{"compound": "monoclinic Zr3Sn4Sb2", "space_group": "C2", "system": "(20-1) surface", "method": "r²SCAN", "surface energy σ [J m-2]": 0.94}
{"compound": "δ-NbN", "system": "(100) surface", "method": "r²SCAN", "surface energy σ [J m-2]": 1.22}
{"compound": "monoclinic Ca2PdAl3", "space_group": "Cm", "method": "r²SCAN", "volume [Å³/atom]": 21.7}
{"compound": "tetragonal MgGa2SiAs4", "space_group": "I-42m", "method": "r²SCANh", "E_f [eV per atom]": -0.45}
{"compound": "tetragonal Cd2SnGeAs4", "space_group": "I-4", "method": "HSE", "computed smallest valence-to-conduction band separation at the same k-point [eV]": 0.41}
{"compound": "tetragonal YAgTe2", "space_group": "P-421m", "method": "r²SCAN", "mass per unit volume [g cm⁻³]": 6.27, "energy relative to competing phases [meV atom⁻¹]": 4, "atomisation energy per atom [eV per atom]": 3.98, "experiment": "density = 6.45 g/cm³ (tetragonal, AgGdTe2 type, X-ray)"}
{"compound": "tetragonal Y3RuCu2", "space_group": "P4/mmm", "method": "r²SCAN", "volume [Å³/atom]": 20.4}
{"compound": "orthorhombic SO2", "space_group": "Aea2", "method": "HSE", "computed smallest valence-to-conduction band separation at the same k-point [eV]": 4.87}
{"compound": "monoclinic InSbSe", "space_group": "C2/m", "method": "r²SCAN+rVV10", "E_f [eV per atom]": -0.35}
{"compound": "B8 BeSe", "method": "HSEsol", "E_f [eV per atom]": -0.45}
{"compound": "monoclinic CdC6H9N9·3H2O", "space_group": "Cc", "method": "r²SCAN+rVV10", "separation between the STH level and the top of the valence band [eV]": 2.52, "self-trapped hole (STH) binding energy [eV]": 1.127}
{"compound": "H-phase Ti2CS", "method": "r²SCAN", "volume [Å³/atom]": 12.5, "experiment": "volume = 12.49 Å³/atom (diffraction)"}
{"compound": "Th5GeSe4", "space_group": "Immm", "method": "r²SCAN+rVV10", "computed band gap [eV]": 0.00}
{"compound": "triclinic Sr8Cr7WO32", "space_group": "P1", "method": "r²SCAN", "net magnetization [μB per atom]": 0.00}
{"compound": "tetragonal Ba15SrCu32O32", "space_group": "I-4m2", "system": "(001) surface", "method": "r²SCAN", "surface energy σ [J m-2]": 0.77}
{"compound": "cubic Ca4Se3", "space_group": "Pm-3m", "method": "optB86b-vdW", "net magnetization [μB per atom]": 0.00}